Calculated properties

PtHfO4 (Cmmm, no. 65), started as P2/m by rev-vdW-DF2 -> enthalpy of formation -2.17 eV atom⁻¹
AlC4O2F2 (P-1) by DFT (PBEsol) -> average volume per atom 13.7 A^3/atom
Al2NbZr3C2 (P3m1, no. 156), +2% biaxial strain in the (0001) plane by BEEF-vdW -> average volume per atom 17.0 A^3/atom
Cu3Ta (Fm-3m, no. 225) by r2SCAN+SOC -> enthalpy of formation 0.11 eV atom⁻¹
SnPb3SSe3 (Cm, no. 8) by TM (remark: doubtful: it includes the strain energy of another functional's geometry) -> enthalpy of formation -0.54 eV atom⁻¹
Cd2PbK2Te4 (C2/m, no. 12) by LMBJ -> hole effective mass (harmonic mean over directions) 0.708 mₑ
ordered In0.6Al0.4As0.2Sb0.8 (Imm2, no. 44) by r2SCAN+D3(BJ) -> average volume per atom 30.9 A^3/atom
InFeHf2 (P4/mmm, no. 123) by HSE12 (remark: without LO-TO splitting) -> maximum zone-center phonon frequency (no LO-TO splitting) 224 1/cm
Mo2WS6, free-standing 2D crystal by TASK -> IP 5.97 eV
ErP (Fm-3m), +3.6% biaxial strain in the (110) plane by DFT (PBEsol) (remark: not the ground state) -> average volume per atom 22.4 A^3/atom
CaIn2SiO6 (Cc), -3.6% biaxial strain in the (001) plane by EV93 -> calculated Eg (direct) 2.814 eV
ordered Sn0.5Ge0.5TlP2 (Fmm2, no. 42) by rMS-RPBEl -> enthalpy of formation 0.20 eV atom⁻¹
ordered Cu3VS2Te0.5Se1.5 (Cm, no. 8), +1% biaxial strain in the (001) plane, other dimensions held by r2SCAN0 -> calculated band gap 2.46 eV
InAlAgLiS4 (I-4, no. 82), +1.5% shear strain between [001] and [100] by r2SCAN meta-GGA -> calculated Eg (direct) 2.404 eV
InFe6Ge (P4/mmm, no. 123), +4.5% shear strain between [110] and [001] by MACE-MPA-0 (machine-learned potential) -> strain energy 8.676 meV/atom, τ_shear 4.717 GPa
PtNiCo2La2 (Imm2, no. 44) by PET-OMat-S (machine-learned potential) -> relative energy vs. the Pmma ordering with 0% heteroatomic pairs -47.50 meV/atom
TiWCa2O6 (C2/m, no. 12) by DFT-LDA -> average volume per atom 11.2 A^3/atom
WSeS (Imm2, no. 44) by rev-vdW-DF2 -> calculated band gap 0.92 eV [experiment: WSeS (P3m1): optical gap = 1.9 eV (film, 1 layer, 0 K, photoluminescence)]
CeNF (R-3m, no. 166), on the lattice of ThNF by SevenNet-0 (machine-learned potential) -> arithmetic mean of the Voigt and Reuss shear moduli 31.42 GPa, polycrystalline Young's modulus (Hill) 74.93 GPa, elastic modulus C11 155.3 GPa, elastic modulus C12 64.95 GPa, elastic modulus C13 25.69 GPa, elastic modulus C33 19.19 GPa
AlGd3O (P-4m2, no. 115), at 1.5 GPa by SevenNet-0 (machine-learned potential) -> average volume per atom 21.8 A^3/atom
delafossite ScCuO2 (R-3m) by PET-MAD-S 1.6 (machine-learned potential) -> average volume per atom 12.7 A^3/atom [experiment: volume = 12.75 Å³/atom (diffraction)]
C18H14O2Se2 (P-1, no. 2) by PBEsol+D3 -> calculated Eg (direct) 1.006 eV
Cu3O2 (R-3m, no. 166) by HSE06 hybrid DFT -> net magnetic moment μ 0.20 μB/atom
CuRu5Nb4 (C2/m, no. 12) by r2SCAN+rVV10 -> average volume per atom 15.1 A^3/atom